DFT results

| Formula | Space group | Method | Result | experiment |
|---|---|---|---|---|
| rhombohedral CoMnO3 | R-3, rhombohedral | PBE+U | V/N 10.1 Å³/atom | - |
| cubic Fe2TaSi | Fm-3m, cubic | GGA-PBE | heat of formation -0.42 eV per atom | - |
| Ca3InAs3 | Pnma | r2SCAN meta-GGA | heat of formation -1.19 eV per atom | - |
| hexagonal anhydrous calcium sulfate | P6_222, hexagonal | r2SCAN meta-GGA | V/N 14.8 Å³/atom | volume = 14.73 Å³/atom (diffraction) |
| RbS | P3121 | HSE06 hybrid DFT | calculated electronic band gap 3.11 eV | - |
| CsAuClF2 | C2/m | r2SCAN+rVV10 | calculated electronic band gap 1.69 eV | - |
| tetragonal Na4NiOF4 | P4/nmm, tetragonal | r2SCAN meta-GGA | ρ 3.58 g cm⁻³; E_compound − E_competing phases 62 meV atom⁻¹; cohesion energy 4.06 eV per atom | - |
| monoclinic Li2NiFeO4 | P2/m, monoclinic | HSE06 hybrid DFT | heat of formation -1.69 eV per atom | - |
| orthorhombic ScTiFe2Si2 | Pmn2_1, orthorhombic | GGA-PBE | magnetic moment per atom 0.00 μB per atom | - |
| hexagonal Li2Sm | P6_3/mmc, hexagonal | r2SCAN meta-GGA | V/N 24.8 Å³/atom | - |
| V2W3Si3C | P63/mcm | GGA-PBE | V/N 12.9 Å³/atom | - |
| USbN | P4/nmm | r2SCAN meta-GGA | ρ 9.65 g cm⁻³; E_compound − E_competing phases 53 meV atom⁻¹; cohesion energy 5.45 eV per atom; DOS at the Fermi level 0.19 per eV per atom | - |
| orthorhombic Y2BiO3Br3 | Pmmn, orthorhombic | r2SCAN+rVV10 | magnetic moment per atom 0.00 μB per atom | - |
| trigonal Li4Mg4Sn3 | P-3m1, trigonal | r2SCAN meta-GGA | magnetic moment per atom 0.00 μB per atom | - |
| LiScAgSi2 | I-4m2 | r2SCAN meta-GGA | ρ 4.36 g cm⁻³; E_compound − E_competing phases 43 meV atom⁻¹; cohesion energy 3.97 eV per atom; DOS at the Fermi level 0.24 per eV per atom | - |
| LiTiO2 | I41/a | r2SCAN+U | calculated electronic band gap 0.73 eV | - |
| hexagonal YCo4Ni | P6/mmm, hexagonal | GGA-PBE | V/N 13.8 Å³/atom | - |
| monoclinic Hf7Ge3O20 | C2/c, monoclinic | r2SCAN meta-GGA | magnetic moment per atom 0.00 μB per atom | - |
| triclinic CsB2F7 | P1, triclinic | GGA-PBE | V/N 18.0 Å³/atom | - |
| Ga3Al2SbAs4 | C2 | r2SCAN meta-GGA | ρ 4.74 g cm⁻³; E_compound − E_competing phases 32 meV atom⁻¹; cohesion energy 3.42 eV per atom | - |
| MgCo2Ga5 | Pnnm | GGA-PBE | magnetic moment per atom 0.00 μB per atom | - |
| monoclinic Si2P2Se | Cc, monoclinic | r2SCAN meta-GGA | V/N 21.0 Å³/atom | - |
| monoclinic thorium dicarbide | - | r2SCAN meta-GGA | magnetic moment per atom 0.00 μB per atom | - |
| hexagonal manganese monophosphide | P6_3/mmc, hexagonal | r2SCAN meta-GGA | ρ 5.06 g cm⁻³; cohesion energy 3.86 eV per atom; DOS at the Fermi level 0.524 per eV per atom | MnP (Pnma): density = 5.706 g/cm³ (X-ray) |
| rhombohedral Pd3PbSbS2 | R-3m, rhombohedral | r2SCAN meta-GGA | magnetic moment per atom 0.00 μB per atom | - |
| orthorhombic CsAg2F7 | Cmce, orthorhombic | r2SCAN meta-GGA | relative mass loss Δm/m0 for the first F2 release step 2.0 % | - |
| LiI | I-43m | GGA-PBE | magnetic moment per atom 0.00 μB per atom | - |
| ZrTiN2 | R-3m | derived from r2SCAN and from the RPA on formation and cohesion (on PBE's orbitals) | formation energy correction (RPA) 0.14 eV per atom | - |
| Ba3SrTa2O9 | P-3m1 | r2SCAN meta-GGA | heat of formation -3.27 eV per atom | - |
| tetragonal lead bismuth oxyiodide | I4mm, tetragonal | HSE06 hybrid DFT | calculated smallest direct band-gap energy Eg,dir 3.09 eV | - |
| Lu3O3BrCl2 | Pmmn | GGA-PBE | magnetic moment per atom 0.00 μB per atom | - |
| orthorhombic TaOs2B | Pnma, orthorhombic | GGA-PBE | ρ 18.24 g cm⁻³; E_compound − E_competing phases 97 meV atom⁻¹; cohesion energy 8.12 eV per atom; DOS at the Fermi level 0.59 per eV per atom | - |